Simulation summary

| crystal | symmetry | functional | remark | result | experiment |
|---|---|---|---|---|---|
| Sr7NbSi2N9 | P21/m | G0W0 with the Wannier-Mott model (from r2SCAN) | with the binding by the Wannier-Mott model | calculated G0W0+BSE optical gap 2.86 eV | - |
| AsBaHMg | No. 156 | G0W0 with the Wannier-Mott model (from r2SCAN) | with the Wannier-Mott model standing in for that equation, estimated for the indirect exciton, with the direct one at 3.25 eV | calculated G0W0+BSE optical gap 2.86 eV | - |
| Br3KMg | No. 62 | G0W0 with the Bethe-Salpeter equation (from r2SCAN) | - | calculated G0W0+BSE optical gap 5.75 eV; lowest G₀W₀-BSE excitation energy at Q = 0 5.75 eV; calculated exciton binding energy included in the optical gap 0.62 eV | - |
| BLiO2 | No. 122 | G0W0 with the Bethe-Salpeter equation (from r2SCAN) | - | calculated G0W0+BSE optical gap 10.18 eV; lowest G₀W₀-BSE excitation energy at Q = 0 10.27 eV; calculated exciton binding energy included in the optical gap 0.65 eV | BLiO2 (P21/c): optical gap = 7.56 eV (vacuum-UV transmission cutoff) |
| Na2O2 | No. 71 | G0W0 with the Bethe-Salpeter equation (from r2SCAN) | estimated for the indirect exciton, with the direct one at 3.65 eV | calculated G0W0+BSE optical gap 3.36 eV | - |
| B4C2Lu2O12 | No. 2 | G0W0 with the Bethe-Salpeter equation (from r2SCAN) | - | calculated G0W0+BSE optical gap 4.10 eV; lowest G₀W₀-BSE excitation energy at Q = 0 4.12 eV; calculated exciton binding energy included in the optical gap 2.55 eV | - |
| CsRbS | P4/nmm | G0W0 with the Bethe-Salpeter equation (from r2SCAN) | - | calculated G0W0+BSE optical gap 3.50 eV; lowest G₀W₀-BSE excitation energy at Q = 0 3.50 eV; calculated exciton binding energy included in the optical gap 0.39 eV | - |
| H2KP | No. 11 | G0W0 with the Bethe-Salpeter equation (from r2SCAN) | - | calculated G0W0+BSE optical gap 3.45 eV; lowest G₀W₀-BSE excitation energy at Q = 0 3.45 eV; calculated exciton binding energy included in the optical gap 0.98 eV | - |
| B2GeMgO6 | No. 163 | G0W0 with the Bethe-Salpeter equation (from r2SCAN) | - | calculated G0W0+BSE optical gap 6.59 eV; lowest G₀W₀-BSE excitation energy at Q = 0 6.59 eV; calculated exciton binding energy included in the optical gap 0.57 eV | - |
| H3MgNa | No. 62 | G0W0 with the Bethe-Salpeter equation (from r2SCAN) | - | calculated G0W0+BSE optical gap 5.61 eV; lowest G₀W₀-BSE excitation energy at Q = 0 5.61 eV; calculated exciton binding energy included in the optical gap 0.58 eV | - |
| Cs2SrCaBr6 | I4/m | G0W0 with the Bethe-Salpeter equation (from r2SCAN) | - | calculated G0W0+BSE optical gap 6.47 eV; lowest G₀W₀-BSE excitation energy at Q = 0 6.49 eV; calculated exciton binding energy included in the optical gap 0.87 eV | - |
| O3Rb2Ti | No. 63 | G0W0 with the Bethe-Salpeter equation (from r2SCAN) | - | calculated G0W0+BSE optical gap 4.50 eV; lowest G₀W₀-BSE excitation energy at Q = 0 4.50 eV; calculated exciton binding energy included in the optical gap 1.54 eV | - |
| Rb2ZrBr6 | Fm-3m | G0W0 with the Bethe-Salpeter equation (from r2SCAN) | - | calculated G0W0+BSE optical gap 3.79 eV; lowest G₀W₀-BSE excitation energy at Q = 0 3.79 eV; calculated exciton binding energy included in the optical gap 1.30 eV | - |
| ordered CsHg0.5Zn0.5F3 | No. 225 | G0W0 with the Bethe-Salpeter equation (from r2SCAN) | - | calculated G0W0+BSE optical gap 4.19 eV; lowest G₀W₀-BSE excitation energy at Q = 0 4.19 eV; calculated exciton binding energy included in the optical gap 0.77 eV | - |
| BaClN3 | No. 11 | G0W0 with the Bethe-Salpeter equation (from r2SCAN) | estimated for the indirect exciton, with the direct one at 4.72 eV | calculated G0W0+BSE optical gap 4.56 eV | - |
| double perovskite Ba2CaO6Te | - | G0W0 with the Bethe-Salpeter equation (from r2SCAN) | - | calculated G0W0+BSE optical gap 5.26 eV; lowest G₀W₀-BSE excitation energy at Q = 0 5.26 eV; calculated exciton binding energy included in the optical gap 0.70 eV | - |
| LaNb3O6 | No. 155 | G0W0 with the Wannier-Mott model (from r2SCAN) | estimated for the indirect exciton, with the direct one at 2.29 eV, and with the binding by the Wannier-Mott model | calculated G0W0+BSE optical gap 1.68 eV | - |
| Br3CdNa | No. 148 | G0W0 with the Bethe-Salpeter equation (from r2SCAN) | estimated for the indirect exciton, with the direct one at 4.83 eV | calculated G0W0+BSE optical gap 4.70 eV | - |
| LaNb2O6V | No. 38 | G0W0 with the Wannier-Mott model (from r2SCAN) | estimated for the indirect exciton, with the direct one at 1.63 eV, and with the binding by the Wannier-Mott model | calculated G0W0+BSE optical gap 1.48 eV | - |
| K4SeS2 | R-3m | G0W0 with the Bethe-Salpeter equation (from r2SCAN) | - | calculated G0W0+BSE optical gap 2.62 eV; lowest G₀W₀-BSE excitation energy at Q = 0 2.62 eV; calculated exciton binding energy included in the optical gap 0.94 eV | - |
| LiLa2TaO6 | C2/m | G0W0 with the Bethe-Salpeter equation (from r2SCAN) | estimated for the indirect exciton, with the direct one at 5.74 eV | calculated G0W0+BSE optical gap 5.54 eV | - |
| AlB6Ga5O18 | No. 2 | G0W0 with the Bethe-Salpeter equation (from r2SCAN) | - | calculated G0W0+BSE optical gap 7.06 eV; calculated exciton binding energy included in the optical gap 0.54 eV | - |
| Cs3O3PS | No. 11 | G0W0 with the Bethe-Salpeter equation (from r2SCAN) | - | calculated G0W0+BSE optical gap 5.38 eV; lowest G₀W₀-BSE excitation energy at Q = 0 5.38 eV; calculated exciton binding energy included in the optical gap 0.91 eV | - |
| CsNaSe | No. 129 | G0W0 with the Bethe-Salpeter equation (from r2SCAN) | estimated for the indirect exciton, with the direct one at 3.85 eV | calculated G0W0+BSE optical gap 3.74 eV | - |
| CaCl6Cs2Sn | No. 225 | G0W0 with the Bethe-Salpeter equation (from r2SCAN) | - | calculated G0W0+BSE optical gap 5.04 eV; lowest G₀W₀-BSE excitation energy at Q = 0 5.04 eV; calculated exciton binding energy included in the optical gap 0.77 eV | - |
| HfNa2S3 | No. 12 | G0W0 with the Bethe-Salpeter equation (from r2SCAN) | estimated for the indirect exciton, with the direct one at 3.42 eV | calculated G0W0+BSE optical gap 3.29 eV | - |
| BO4P | No. 20 | G0W0 with the Bethe-Salpeter equation (from r2SCAN) | - | calculated G0W0+BSE optical gap 9.71 eV; lowest G₀W₀-BSE excitation energy at Q = 0 9.71 eV; calculated exciton binding energy included in the optical gap 1.04 eV | - |
| CsH4S4Sc | No. 82 | G0W0 with the Bethe-Salpeter equation (from r2SCAN) | estimated for the indirect exciton, with the direct one at 4.53 eV | calculated G0W0+BSE optical gap 4.33 eV | - |
| BeH4Li2 | No. 148 | G0W0 with the Bethe-Salpeter equation (from r2SCAN) | - | calculated G0W0+BSE optical gap 6.22 eV; lowest G₀W₀-BSE excitation energy at Q = 0 6.30 eV; calculated exciton binding energy included in the optical gap 1.47 eV | - |
| BaCl6Pb2 | No. 143 | G0W0 with the Bethe-Salpeter equation (from r2SCAN) | - | calculated G0W0+BSE optical gap 5.01 eV; lowest G₀W₀-BSE excitation energy at Q = 0 5.01 eV; calculated exciton binding energy included in the optical gap 0.54 eV | - |
| MgGa2S4 | I-4 | G0W0 with the Wannier-Mott model (from r2SCAN) | with the binding by the Wannier-Mott model | calculated G0W0+BSE optical gap 4.46 eV | - |
| Cl2Cs | No. 139 | G0W0 with the Bethe-Salpeter equation (from r2SCAN) | - | calculated G0W0+BSE optical gap 2.83 eV; lowest G₀W₀-BSE excitation energy at Q = 0 2.83 eV; calculated exciton binding energy included in the optical gap 1.80 eV | - |